Relaxed structures from a DFT study of Au on Pb's site in PbZrO3 (Pbam)

They can include metastable forms and reference structures, such as a clean host or a free molecule. Learned potentials proposed many of the starting structures, and made any amorphous part.

A periodic cell (AuO48Pb15Zr16, net moment 1 μB), relaxed in HSE06 with forces of up to 0.19 eV/Å left:
80
Lattice="-5.9157 0 8.2202 5.9157 0 8.2202 0 11.8259 0" pbc="T T T"
O 0.073 2.885 1.702
O -0.158 8.934 1.872
Zr 1.412 4.391 2.04
Zr -1.395 7.352 2.039
Zr -1.508 1.443 2.102
O 0.016 5.872 2.238
O -0.089 11.724 2.229
O -1.713 1.739 4.095
O 1.664 3.792 4.119
Pb -1.854 4.465 4.079
Pb 1.814 7.454 4.054
O -1.647 7.707 4.099
O 1.326 9.998 4.095
Pb -1.084 10.331 4.106
Au 1.046 1.873 4.686
O 0.198 0.231 5.637
O 2.995 5.852 5.71
O -2.879 5.834 5.812
O 0.091 6.004 5.981
Zr -1.601 1.448 6.135
Zr 4.361 1.458 6.142
Zr 1.578 10.38 6.13
O -2.81 11.667 6.113
O 3.111 11.681 6.061
Zr 1.485 4.536 6.207
Zr -1.398 7.394 6.156
Zr -4.373 10.358 6.159
O -3.218 8.641 6.308
O 2.703 8.689 6.327
O -0.283 9.134 6.28
O 0.064 2.951 6.367
O -2.865 2.997 6.478
O 3.106 3.046 6.485
O -1.153 1.126 8.193
O 4.714 1.134 8.178
Pb -4.791 1.557 8.18
Pb -1.817 4.335 8.184
O -4.162 4.762 8.23
O 1.72 4.801 8.207
O -1.777 7.12 8.209
O 4.132 7.116 8.196
Pb -4.158 7.504 8.235
Pb 1.791 7.505 8.242
O -4.711 10.512 8.201
O 1.147 10.627 8.168
Pb 1.217 1.489 8.347
Pb 4.193 4.243 8.26
Pb -1.226 10.312 8.26
Pb 4.735 10.372 8.317
O 3.089 3.045 9.947
O -2.784 3.062 9.959
O 2.784 8.731 10.047
O 0.181 2.812 10.06
O -3.172 8.691 10.075
O -0.176 8.971 10.065
O 2.911 0.014 10.248
Zr -1.577 1.436 10.263
Zr 1.412 4.453 10.266
Zr -1.42 7.378 10.273
Zr -4.379 10.397 10.289
Zr 1.534 10.352 10.254
O -2.9 11.751 10.319
O -0.041 5.876 10.424
O 0.03 0.018 10.55
O 2.975 5.866 10.624
O -2.961 5.831 10.696
Pb 1.137 1.466 12.239
O -1.33 1.769 12.306
O 1.632 4.087 12.329
Pb -1.767 4.459 12.263
O -1.646 7.739 12.315
O 1.365 10.046 12.303
Pb 1.85 7.458 12.377
Pb -1.112 10.302 12.4
O 0.105 0.063 14.048
O 0.042 5.967 14.214
Zr 1.398 4.458 14.374
Zr -1.411 7.39 14.373
O -0.237 9.042 14.477
O 0.119 2.89 14.649

A periodic cell (AuO48Pb15Zr16, charge -1), relaxed in HSE06 with forces of up to 0.17 eV/Å left:
80
Lattice="-5.9157 0 8.2202 5.9157 0 8.2202 0 11.8259 0" pbc="T T T"
O 0.059 2.887 1.687
O -0.13 8.908 1.835
Zr 1.411 4.387 2.026
Zr -1.39 7.364 2.04
Zr -1.501 1.448 2.096
O 0.002 5.864 2.25
O -0.105 11.703 2.213
O -1.714 1.738 4.095
O 1.675 3.826 4.111
Pb -1.87 4.479 4.054
Pb 1.808 7.411 4.102
O -1.649 7.708 4.094
O 1.331 9.998 4.095
Pb -1.08 10.385 4.16
Au 1.155 1.795 4.559
O 0.199 0.203 5.65
O 2.975 5.843 5.723
O -2.889 5.845 5.809
O 0.092 5.996 5.977
Zr -1.519 1.508 6.127
Zr 4.352 1.451 6.134
Zr 1.581 10.382 6.131
O 3.157 11.632 6.093
O -2.779 11.698 6.114
Zr 1.412 4.429 6.199
Zr -1.389 7.394 6.153
Zr -4.339 10.39 6.16
O -3.209 8.659 6.298
O 2.695 8.67 6.321
O -0.274 9.126 6.26
O -2.878 2.994 6.486
O 3.087 3.034 6.496
O -0.063 3.067 6.668
O -1.162 1.05 8.209
O 4.715 1.133 8.17
Pb -4.775 1.579 8.165
Pb -1.756 4.316 8.173
Pb 4.168 4.263 8.249
O -4.231 4.757 8.221
O 1.746 4.817 8.205
O 4.13 7.108 8.197
O -1.76 7.164 8.2
Pb -4.148 7.515 8.229
Pb 1.79 7.472 8.225
O -4.698 10.52 8.194
O 1.148 10.6 8.169
Pb 1.173 1.54 8.311
Pb -1.241 10.337 8.257
Pb 4.746 10.389 8.305
O -2.815 3.019 9.931
O 0.149 2.837 10.024
O 3.085 3.048 9.955
O 2.783 8.726 10.05
O -3.172 8.691 10.061
O -0.182 8.987 10.111
Zr 1.543 10.36 10.244
O 2.925 0.01 10.257
Zr -1.588 1.424 10.268
Zr 1.402 4.462 10.26
Zr -1.425 7.387 10.267
Zr -4.384 10.382 10.295
O -2.883 11.716 10.31
O -0.024 5.903 10.401
O 0.045 0.025 10.567
O 2.975 5.867 10.628
O -2.966 5.835 10.682
Pb 1.147 1.466 12.249
O -1.327 1.757 12.305
O 1.633 4.086 12.319
Pb -1.825 4.478 12.305
O -1.656 7.723 12.317
O 1.391 10.063 12.308
Pb 1.856 7.476 12.373
Pb -1.089 10.285 12.397
O 0.121 0.072 14.049
O 0.033 5.963 14.205
Zr 1.398 4.458 14.382
Zr -1.417 7.383 14.373
O -0.229 9.037 14.466
O 0.11 2.886 14.627

A periodic cell (AuO48Pb15Zr16, charge -2, net moment 1 μB), relaxed in HSE06 with forces of up to 0.10 eV/Å left:
80
Lattice="-5.9157 0 8.2202 5.9157 0 8.2202 0 11.8259 0" pbc="T T T"
O 0.051 2.941 1.681
O -0.204 8.999 1.91
Zr -1.399 7.382 2.039
Zr -1.474 1.483 2.09
Zr 1.398 4.411 2.054
O 0.058 5.964 2.168
O -0.03 11.763 2.258
Pb -1.075 10.401 4.025
Au 1.665 1.401 4.053
O -1.572 1.729 4.101
O 1.629 4.21 4.101
Pb -1.872 4.471 4.128
Pb 1.801 7.408 4.054
O -1.648 7.704 4.102
O 1.329 10.004 4.098
O -2.929 5.864 5.788
O 2.994 5.886 5.815
O 0.005 5.915 6.038
O -0.081 11.715 5.994
Zr 4.316 1.446 6.122
Zr -1.478 1.467 6.103
Zr 1.389 4.42 6.147
Zr 1.536 10.387 6.136
O -2.934 11.808 6.147
Zr -1.401 7.396 6.158
Zr -4.362 10.379 6.167
O 3.11 11.654 6.19
O -3.159 8.715 6.334
O -0.14 8.933 6.344
O -2.833 3.038 6.449
O 2.732 8.696 6.355
O 0.069 2.912 6.521
O 3.103 3.06 6.451
Pb -4.771 1.575 8.1
Pb -1.198 10.45 8.125
O 4.724 1.149 8.172
Pb -1.79 4.298 8.181
Pb 4.115 4.306 8.229
O -4.165 4.8 8.21
O 1.743 4.784 8.215
O -1.784 7.141 8.216
O 4.143 7.155 8.216
Pb -4.142 7.476 8.23
Pb 1.764 7.5 8.163
Pb 4.713 10.418 8.233
O -4.722 10.538 8.214
O 1.202 10.537 8.221
O -1.193 1.155 8.259
Pb 1.144 1.595 8.295
O 0.116 2.897 10.003
O 3.066 3.02 9.962
O -2.822 3.053 9.964
O -3.225 8.66 10.105
O 2.722 8.688 10.111
Zr -1.418 7.394 10.249
O -0.245 9.063 10.177
Zr 1.56 10.391 10.249
O -2.756 11.619 10.235
Zr -1.589 1.456 10.304
Zr 1.404 4.47 10.261
Zr -4.361 10.399 10.273
O 3.035 11.765 10.307
O 0.036 5.974 10.415
O 0.105 0.089 10.572
O -2.905 5.88 10.628
O 3.008 5.853 10.641
Pb 1.147 1.445 12.34
O -1.219 1.791 12.324
O 1.627 4.091 12.323
Pb -1.866 4.542 12.34
Pb 1.861 7.467 12.289
O -1.66 7.73 12.322
O 1.354 10.077 12.324
Pb -1.089 10.234 12.278
O 0.086 0.082 14.096
O 0.007 5.954 14.234
Zr 1.397 4.48 14.384
Zr -1.428 7.406 14.388
O -0.221 9.046 14.498
O 0.129 2.887 14.641

A periodic cell (AuO48Pb15Zr16, charge -3), relaxed in HSE06 with forces of up to 0.11 eV/Å left:
80
Lattice="-5.9157 0 8.2202 5.9157 0 8.2202 0 11.8259 0" pbc="T T T"
O 0.055 2.932 1.696
Zr -1.412 7.396 2.035
O -0.154 8.947 2.019
Zr -1.471 1.486 2.095
Zr 1.384 4.434 2.056
O -0.04 11.759 2.088
O 0.01 5.936 2.158
Au 1.985 1.215 4.085
O -1.543 1.699 4.098
O 1.617 4.275 4.098
Pb -1.9 4.477 4.084
Pb 1.766 7.493 4.074
O -1.684 7.722 4.102
O 1.358 9.97 4.105
Pb -1.068 10.201 4.166
O -2.928 5.862 5.756
O 3.026 5.853 5.859
Zr 4.263 1.434 6.039
Zr -1.465 1.479 6.106
Zr 1.384 4.426 6.137
O 0.014 5.936 6.055
Zr 1.56 10.447 6.147
O -0.036 11.756 6.056
Zr -1.41 7.378 6.174
O -0.184 8.966 6.156
Zr -4.384 10.4 6.181
O -2.867 11.751 6.189
O -3.201 8.685 6.283
O 2.682 8.658 6.312
O -2.854 3.017 6.435
O 3.234 11.524 6.404
O 0.054 2.929 6.505
O 3.091 3.058 6.45
O 4.684 1.213 8.147
Pb -4.829 1.612 8.07
Pb -1.804 4.258 8.213
Pb 4.11 4.271 8.199
O -4.19 4.764 8.201
O 1.732 4.77 8.217
O -1.781 7.214 8.207
O 4.138 7.186 8.215
Pb 1.757 7.556 8.169
O -4.67 10.351 8.217
O 1.212 10.393 8.205
Pb -1.293 10.563 8.157
O -1.224 1.194 8.27
Pb -4.181 7.603 8.266
Pb 4.63 10.578 8.319
Pb 1.09 1.597 8.364
O 0.083 2.933 9.981
O 3.065 3.027 9.995
O -2.82 3.06 9.958
O -2.674 11.513 10.012
O -3.233 8.658 10.134
O 2.735 8.707 10.097
Zr -1.438 7.396 10.24
Zr 1.538 10.394 10.244
O 3.039 11.764 10.205
Zr 1.384 4.486 10.256
O -0.239 9.055 10.26
Zr -4.368 10.458 10.297
Zr -1.656 1.432 10.39
O 0.017 5.977 10.422
O 0.127 0.135 10.492
O -2.898 5.864 10.565
O 2.984 5.864 10.657
Pb 1.209 1.448 12.32
O -1.005 1.864 12.323
O 1.621 4.071 12.32
Pb -1.892 4.571 12.319
O -1.706 7.721 12.321
Pb -1.077 10.132 12.323
O 1.379 10.141 12.318
Pb 1.843 7.467 12.357
O 0.129 0.131 14.154
O 0.028 5.984 14.208
Zr 1.386 4.484 14.386
Zr -1.443 7.395 14.4
O -0.234 9.044 14.371
O 0.084 2.935 14.659

A periodic cell (AuO48Pb15Zr16, charge +3), relaxed in DD-RSH-CAM with forces of up to 0.11 eV/Å left:
80
Lattice="-5.9157 0 8.2202 5.9157 0 8.2202 0 11.8259 0" pbc="T T T"
O 0.042 2.96 1.817
O -0.211 9.029 1.792
Zr -1.519 1.526 2.142
Zr 1.423 4.328 2.115
Zr -1.413 7.363 2.109
O 0.216 6.134 2.584
O 0.152 0.011 2.705
Au 1.505 0.305 4.135
O -1.636 1.833 4.133
O 1.722 4.194 4.134
Pb -1.883 4.407 4.132
Pb 1.59 6.983 4.134
O -1.718 7.726 4.134
O 1.444 9.102 4.133
Pb -1.523 10.486 4.117
O 0.154 0.012 5.567
O 2.807 0.07 5.673
O 0.215 6.131 5.68
O 2.89 6.145 5.656
O -2.853 5.825 5.993
O -2.795 11.708 6.01
Zr -1.522 1.522 6.122
Zr 4.352 1.46 6.15
Zr 1.422 4.329 6.152
Zr -1.416 7.363 6.156
Zr 1.487 10.111 6.237
Zr -4.354 10.401 6.233
O 3.165 3.171 6.322
O -3.143 8.711 6.349
O -2.856 2.993 6.453
O 0.042 2.96 6.451
O -0.2 9.016 6.487
O 2.962 8.87 6.573
Pb -4.847 1.537 8.092
O 4.651 1.247 8.218
Pb -1.814 4.271 8.176
O 1.753 4.722 8.188
O -1.696 7.117 8.223
Pb -4.032 7.373 8.153
Pb 4.686 10.179 8.151
O 1.292 10.617 8.184
O -1.264 1.245 8.27
Pb 4.104 4.269 8.303
O -4.164 4.72 8.299
O 4.221 7.118 8.266
Pb 1.881 7.373 8.333
Pb -1.236 10.167 8.329
O -4.629 10.613 8.303
Pb 1.065 1.538 8.385
O -2.954 8.869 9.914
O 3.062 2.998 10.037
O 0.147 2.852 10.125
O -0.139 9.041 10.09
O -2.75 3.17 10.167
O 2.764 8.706 10.152
Zr -1.565 1.46 10.335
Zr 1.402 4.479 10.282
Zr -1.37 7.385 10.327
Zr -4.428 10.112 10.252
Zr 1.556 10.405 10.25
O 0.029 5.933 10.367
O 0.052 0.072 10.47
O 3.059 5.832 10.501
O 3.128 11.701 10.481
O -3.112 0.07 10.812
O -3.025 6.143 10.834
Pb 1.818 7.585 12.336
Pb 1.137 1.596 12.352
O -1.245 1.823 12.353
O 1.664 4.14 12.354
Pb -1.817 4.348 12.351
O -1.329 7.826 12.354
O 1.38 10.053 12.354
Pb -1.072 10.156 12.36
O 0.049 0.071 14.241
O 0.026 5.931 14.343
Zr 1.401 4.481 14.422
Zr -1.369 7.386 14.381
O 0.146 2.853 14.582
O -0.141 9.045 14.612

A periodic cell (AuO48Pb15Zr16, charge +2, net moment 1 μB), relaxed in DD-RSH-CAM with forces of up to 0.11 eV/Å left:
80
Lattice="-5.9157 0 8.2202 5.9157 0 8.2202 0 11.8259 0" pbc="T T T"
O 0.098 2.84 1.754
O -0.119 8.902 1.879
Zr -1.445 1.478 2.039
Zr 1.429 4.406 2.046
O -0.022 5.826 2.089
Zr -1.4 7.354 2.09
O -0.166 11.642 2.136
Pb 1.886 7.505 3.985
Pb -1.092 10.395 4.041
O -1.725 1.639 4.083
O 1.789 3.819 4.123
O -1.667 7.57 4.098
O 1.286 10.113 4.085
Pb -1.844 4.415 4.342
Au 2.06 1.984 4.887
O 2.873 5.927 5.799
O -3.001 5.934 5.879
O -0.255 11.562 5.947
O 2.591 0.389 5.969
O 0.489 2.566 6.007
O -0.117 5.781 6.008
O -3.076 0.133 6.076
Zr -1.426 1.391 6.137
Zr 1.508 10.399 6.119
Zr 1.433 4.585 6.233
Zr -1.383 7.38 6.174
O -3.125 8.749 6.228
Zr -4.372 10.401 6.178
O -2.615 3.163 6.309
O 2.836 8.87 6.337
O -0.08 8.905 6.387
O 3.291 3.221 6.5
Pb -1.092 10.342 8.13
O 4.509 1.14 8.187
O -1.164 1.347 8.195
Pb -1.829 4.314 8.21
O 1.537 4.518 8.208
O -4.185 4.683 8.208
O -1.797 7.181 8.216
O 4.203 7.193 8.185
Pb -4.123 7.518 8.25
O -4.692 10.429 8.198
O 1.214 10.676 8.201
Pb 1.882 7.597 8.277
Pb 1.412 1.524 8.394
Pb 4.798 10.309 8.423
Pb -4.352 1.509 8.542
Pb 4.105 4.503 8.616
O -2.908 2.953 9.818
O 3.038 2.99 10.02
O 2.842 8.818 10.02
O -0.116 8.953 10.037
O -3.073 0.086 10.086
O 3.01 5.794 10.236
Zr -1.365 7.403 10.241
O -3.157 8.7 10.155
Zr -1.48 1.463 10.29
O 0.111 2.804 10.278
Zr 1.347 4.452 10.319
Zr -4.344 10.381 10.276
Zr 1.529 10.372 10.273
O 2.781 0.134 10.355
O -0.064 5.873 10.461
O -2.993 5.831 10.65
O -0.138 11.756 10.58
Pb 1.762 1.489 12.278
O 1.738 4.154 12.335
O -1.676 7.589 12.299
O 1.318 10.107 12.311
Pb -1.05 10.35 12.343
O -2.005 1.705 12.37
Pb -1.698 4.708 12.357
Pb 1.815 7.526 12.592
O -0.131 11.697 14.058
O -0.048 5.891 14.179
O 0.224 2.798 14.437
Zr 1.368 4.478 14.397
Zr -1.409 7.449 14.386
O -0.066 8.899 14.403
Zr -1.251 1.475 14.475

A periodic cell (AuO48Pb15Zr16, charge +1), relaxed in DD-RSH-CAM:
80
Lattice="-5.9157 0 8.2202 5.9157 0 8.2202 0 11.8259 0" pbc="T T T"
O -0.02 11.76 1.677
Zr -1.369 7.318 2.017
O 0.271 2.807 2.127
O 0.033 5.882 2.109
O -0.199 8.989 2.055
O -1.137 1.391 4.106
Au 0.386 2.67 4.105
O 1.681 4.153 4.11
Pb -1.949 4.608 4.087
Pb 1.892 7.501 4.081
O -1.609 7.625 4.105
Pb -1.107 9.975 4.121
O 1.251 10.283 4.105
O -2.943 5.908 5.84
O 2.977 5.917 5.799
Zr 4.361 1.426 6.134
O 0.277 2.809 6.085
O 0.033 5.893 6.122
O -0.202 8.99 6.145
Zr -4.369 10.385 6.15
Zr 1.576 10.445 6.134
O 2.99 0.004 6.223
Zr -1.503 1.371 6.208
O -2.719 3.047 6.23
O 3.29 3.184 6.206
Zr 1.518 4.555 6.249
Zr -1.383 7.329 6.2
O -3.137 8.742 6.168
O 2.757 8.738 6.198
O -2.956 0.017 6.286
O -0.024 11.747 6.519
Pb -4.749 1.481 7.996
Pb -1.071 10.307 8.141
O -1.243 1.747 8.222
O 4.656 1.764 8.205
Pb -1.745 4.083 8.153
O -4.173 4.477 8.193
O 1.773 4.454 8.233
O -1.711 7.409 8.226
O 4.21 7.381 8.206
Pb 1.827 7.765 8.2
O -4.575 10.08 8.218
O 1.336 10.072 8.214
Pb 4.184 4.103 8.302
Pb -4.082 7.773 8.272
Pb 4.85 10.293 8.334
Pb 1.157 1.46 8.442
O 0.049 0.035 9.974
O 2.966 0.017 10.14
O -2.914 0.011 10.214
Zr 4.416 1.379 10.226
O 3.214 3.06 10.223
O -2.673 3.153 10.153
Zr -4.352 4.549 10.196
O 2.776 8.736 10.247
O -3.162 8.759 10.241
Zr -1.563 1.465 10.309
O 0.287 2.8 10.274
Zr 1.415 4.512 10.259
O 0.007 5.911 10.341
Zr -1.382 7.346 10.26
O -0.169 9.002 10.349
Zr 1.55 10.392 10.286
Zr -4.335 10.464 10.302
O 2.983 5.898 10.586
O -2.96 5.965 10.58
O -1.19 1.572 12.331
Pb 1.19 1.811 12.335
O 1.645 4.166 12.322
Pb 1.884 7.555 12.321
O -1.649 7.694 12.321
Pb -1.132 10.017 12.306
O 1.291 10.333 12.325
Pb -1.74 4.37 12.499
O -0.051 5.865 14.252
O -0.161 8.988 14.298
O 0.281 2.812 14.36
Zr 1.425 4.521 14.395
Zr -1.395 7.374 14.394
O 0.049 0.044 14.669

A periodic cell (AuO48Pb15Zr16, net moment 1 μB), relaxed in DD-RSH-CAM with forces of up to 0.10 eV/Å left:
80
Lattice="-5.9157 0 8.2202 5.9157 0 8.2202 0 11.8259 0" pbc="T T T"
O 0.086 2.855 1.834
O -0.06 11.759 1.88
Zr 1.408 4.402 2.048
Zr -1.415 7.248 2.046
O -0.23 8.971 1.957
O 0.057 5.897 2.179
Pb 1.857 7.475 4.045
O -1.69 1.735 4.079
O 1.686 3.841 4.116
O -1.654 7.698 4.087
Pb -1.134 10.035 4.145
O 1.263 10.081 4.069
Pb -1.836 4.267 4.296
Au 1.11 1.9 4.74
O 2.981 5.887 5.726
O 0.206 0.285 5.758
O -2.934 5.904 5.842
O 0.066 5.989 6.017
Zr -1.562 1.395 6.132
Zr 4.346 1.423 6.144
Zr 1.564 10.411 6.11
O 3.073 11.71 6.054
O 0 3.057 6.187
Zr 1.487 4.555 6.207
Zr -1.397 7.338 6.176
O -3.226 8.664 6.176
O 2.738 8.733 6.222
O -0.301 9.108 6.165
Zr -4.381 10.415 6.173
O -2.87 11.736 6.157
O -2.771 3.096 6.252
O 3.16 3.091 6.351
O 1.206 10.337 8.128
O 4.655 1.505 8.161
O -1.298 1.576 8.178
Pb -1.765 4.04 8.236
O -4.212 4.471 8.227
O 1.71 4.636 8.195
O 4.193 7.265 8.181
O -1.732 7.399 8.206
Pb -4.143 7.722 8.243
Pb 1.853 7.665 8.239
O -4.594 10.159 8.2
Pb -4.876 1.579 8.314
Pb 4.121 4.093 8.265
Pb -1.124 10.154 8.347
Pb 4.683 10.289 8.54
Pb 1.218 1.498 8.579
O 3.045 2.985 9.963
O 2.837 8.827 10.002
O 0.038 0.044 10.12
O -2.753 3.065 10.1
O -0.169 8.963 10.101
O 2.942 11.815 10.096
O 0.196 2.839 10.158
O -3.188 8.695 10.17
Zr -1.577 1.396 10.289
Zr 4.382 1.44 10.337
Zr 1.434 4.517 10.273
Zr -1.417 7.322 10.281
Zr -4.371 10.403 10.292
Zr 1.525 10.366 10.29
O -2.953 11.788 10.265
O -0.047 5.872 10.377
O 2.955 5.911 10.477
O -2.962 5.845 10.658
O -1.286 1.646 12.299
O 1.683 4.123 12.321
Pb -1.852 4.37 12.266
O -1.654 7.716 12.296
O 1.324 10.179 12.29
Pb 1.123 1.728 12.471
Pb 1.826 7.451 12.544
Pb -1.122 10.174 12.571
O 0.047 0.006 14.242
O 0.051 5.957 14.223
O -0.202 8.975 14.314
O 0.219 2.824 14.4
Zr 1.409 4.486 14.423
Zr -1.417 7.337 14.371

A periodic cell (AuO48Pb15Zr16, charge -1), relaxed in DD-RSH-CAM with forces of up to 0.15 eV/Å left:
80
Lattice="-5.9157 0 8.2202 5.9157 0 8.2202 0 11.8259 0" pbc="T T T"
O 0.083 2.876 1.72
O -0.18 8.933 1.868
Zr 1.401 4.403 2.028
Zr -1.395 7.335 2.047
Zr -1.501 1.429 2.101
O -0.074 11.705 2.131
O 0.01 5.881 2.202
Pb -1.906 4.406 4.043
O -1.631 1.753 4.093
O 1.659 3.889 4.115
Pb 1.838 7.445 4.109
O -1.663 7.69 4.097
O 1.311 10.026 4.086
Pb -1.065 10.299 4.181
Au 1.187 1.754 4.521
O 0.158 0.162 5.712
O 2.969 5.86 5.746
O -2.898 5.857 5.845
O 0.07 5.981 6.018
Zr 4.356 1.431 6.14
Zr -1.524 1.478 6.118
Zr 1.579 10.41 6.127
O -2.819 11.719 6.104
O 3.11 11.679 6.087
Zr 1.404 4.448 6.198
Zr -1.398 7.356 6.152
O -0.283 9.098 6.241
Zr -4.339 10.418 6.157
O -3.207 8.675 6.253
O 2.697 8.693 6.289
O -2.836 3.023 6.439
O 3.108 3.038 6.426
O -0.011 3.019 6.617
O -1.189 1.137 8.222
O 4.698 1.255 8.172
Pb -4.815 1.652 8.17
Pb -1.805 4.259 8.154
O -4.217 4.65 8.213
O 1.756 4.728 8.214
O 4.142 7.193 8.196
O -1.757 7.266 8.202
Pb -4.122 7.623 8.222
Pb 1.83 7.563 8.228
O -4.665 10.369 8.194
O 1.17 10.489 8.171
Pb 1.107 1.61 8.3
Pb 4.119 4.201 8.253
Pb -1.163 10.255 8.265
Pb 4.805 10.331 8.356
O -2.788 3.033 9.985
O 3.106 3.053 10.003
O 0.178 2.846 10.058
O -3.182 8.691 10.104
O 2.76 8.727 10.079
O -0.216 8.997 10.129
Zr -1.591 1.41 10.269
Zr 1.397 4.499 10.258
Zr -1.426 7.361 10.267
Zr -4.37 10.392 10.294
Zr 1.549 10.396 10.253
O -2.907 11.737 10.321
O 2.958 11.808 10.271
O -0.015 5.922 10.376
O 0.059 0.039 10.508
O 2.986 5.862 10.587
O -2.958 5.846 10.658
Pb 1.082 1.535 12.258
O -1.294 1.735 12.308
O 1.654 4.11 12.316
Pb -1.899 4.427 12.309
O -1.67 7.716 12.312
O 1.355 10.068 12.311
Pb 1.868 7.53 12.384
Pb -1.074 10.204 12.42
O 0.1 0.041 14.111
O 0.017 5.954 14.234
Zr 1.397 4.489 14.38
Zr -1.42 7.358 14.372
O -0.241 9.016 14.428
O 0.154 2.871 14.573

A periodic cell (AuO48Pb15Zr16, charge -2, net moment 1 μB), relaxed in DD-RSH-CAM with forces of up to 0.11 eV/Å left:
80
Lattice="-5.9157 0 8.2202 5.9157 0 8.2202 0 11.8259 0" pbc="T T T"
O -0.032 11.797 1.735
O 0.048 2.953 1.894
Zr 1.387 4.403 2.041
Zr -1.374 7.33 2.006
Zr -1.457 1.41 2.086
O 0.029 5.933 2.085
O -0.225 8.999 2.083
Pb -1.854 4.259 4.008
Au 1.53 1.482 4.09
O -1.52 1.603 4.102
O 1.634 4.388 4.104
O -1.623 7.667 4.101
Pb -1.142 9.965 4.086
O 1.235 10.226 4.101
Pb 1.859 7.262 4.152
O -2.923 5.892 5.895
O 2.978 5.958 5.857
Zr 4.295 1.442 6.112
Zr -1.48 1.455 6.103
O 0.073 5.968 6.113
Zr -4.34 10.4 6.139
Zr 1.548 10.422 6.12
O 3.154 3.122 6.208
Zr 1.396 4.408 6.155
Zr -1.424 7.282 6.164
O 2.71 8.735 6.228
O -0.245 9.026 6.157
O 0.056 2.941 6.339
O -2.792 3.051 6.273
O -3.123 8.784 6.268
O 3.045 11.724 6.298
O -2.925 11.818 6.31
O -0.032 11.796 6.509
Pb -4.836 1.539 8.022
Pb -1.138 10.32 8.034
Pb 1.802 7.734 8.138
Pb 4.822 10.374 8.145
O 4.546 1.712 8.171
Pb -1.787 4.067 8.161
O -4.172 4.477 8.209
O 1.741 4.488 8.227
O -1.684 7.373 8.214
O 4.193 7.41 8.211
Pb -4.086 7.73 8.222
O -4.652 10.085 8.212
O 1.304 10.082 8.212
Pb 1.034 1.529 8.337
O -1.344 1.708 8.275
Pb 4.152 4.058 8.259
O 0.025 0.051 10.01
O -2.911 11.73 10.13
O 2.953 0.027 10.162
O -2.743 3.121 10.246
O 3.167 3.131 10.213
Zr 1.416 4.497 10.229
Zr -1.423 7.356 10.249
O -3.17 8.738 10.161
Zr -1.621 1.39 10.308
O 0.22 2.844 10.285
O 2.726 8.726 10.283
Zr -4.386 10.397 10.283
Zr 1.536 10.441 10.262
O 0.054 5.97 10.402
O -0.176 8.991 10.393
O -2.908 5.93 10.596
O 2.967 5.934 10.617
Pb 1.855 7.427 12.105
O -1.162 1.481 12.325
Pb 1.161 1.803 12.315
O 1.681 4.15 12.328
Pb -1.927 4.407 12.256
O -1.665 7.688 12.336
Pb -1.129 10.001 12.312
O 1.266 10.391 12.331
O 0.018 5.935 14.312
O -0.227 9.042 14.331
O 0.22 2.828 14.388
Zr 1.44 4.524 14.401
Zr -1.404 7.329 14.389
O 0.021 0.038 14.698

A periodic cell (AuO48Pb15Zr16, charge -3), relaxed in DD-RSH-CAM with forces of up to 0.14 eV/Å left:
80
Lattice="-5.9157 0 8.2202 5.9157 0 8.2202 0 11.8259 0" pbc="T T T"
O -0.013 11.802 1.754
O 0.021 2.969 1.879
Zr -1.41 7.345 2.001
Zr -1.451 1.446 2.1
Zr 1.364 4.419 2.052
O 0.03 5.959 2.064
O -0.175 8.954 2.094
Au 1.878 1.263 4.125
O -1.496 1.581 4.101
Pb -1.88 4.34 4.089
O 1.619 4.383 4.101
Pb 1.808 7.483 4.1
O -1.623 7.647 4.102
Pb -1.115 9.941 4.107
O 1.278 10.073 4.1
O -2.939 5.9 5.794
O 3.002 5.926 5.856
Zr 4.213 1.431 6.039
Zr -1.456 1.442 6.1
Zr 1.363 4.417 6.149
O 0.034 5.96 6.144
O -3.167 8.738 6.112
O -0.184 8.961 6.104
Zr 1.522 10.485 6.121
O 3.149 3.139 6.25
Zr -1.402 7.341 6.201
O 2.705 8.715 6.205
Zr -4.331 10.413 6.158
O -2.967 0.028 6.259
O 0.017 2.973 6.333
O -2.798 3.069 6.259
O -0.019 11.804 6.431
O 3.165 11.591 6.493
Pb -4.889 1.566 7.965
O 4.559 1.695 8.133
Pb 1.774 7.755 8.092
Pb 4.739 10.451 8.051
Pb -1.787 4.035 8.177
Pb 4.127 4.042 8.24
O -4.213 4.508 8.197
O 1.711 4.514 8.223
O -1.755 7.409 8.216
O 4.168 7.392 8.2
O -4.552 10.07 8.215
O 1.343 10.085 8.201
O -1.355 1.688 8.29
Pb -4.15 7.741 8.338
Pb -1.155 10.419 8.381
Pb 1.026 1.565 8.456
O -2.764 11.594 9.949
O 0.009 0.015 9.957
O 2.96 0.021 10.151
O -2.772 3.13 10.178
O 3.124 3.068 10.168
Zr 1.426 4.526 10.231
O -3.216 8.704 10.222
O 0.205 2.837 10.273
Zr -1.432 7.337 10.251
O 2.758 8.746 10.281
O -0.25 9.058 10.293
Zr 1.594 10.411 10.263
Zr -4.399 10.473 10.294
Zr -1.703 1.424 10.383
O 0.023 5.954 10.364
O -2.914 5.923 10.561
O 2.983 5.891 10.623
O -1.009 1.415 12.322
Pb 1.222 1.807 12.308
O 1.663 4.146 12.319
Pb -1.979 4.522 12.321
O -1.65 7.692 12.318
Pb -1.116 10.018 12.32
O 1.235 10.364 12.318
Pb 1.913 7.43 12.352
O 0.029 5.958 14.265
O -0.245 9.053 14.336
O 0.2 2.835 14.366
Zr 1.425 4.516 14.409
Zr -1.43 7.336 14.389
O 0.006 0.008 14.693
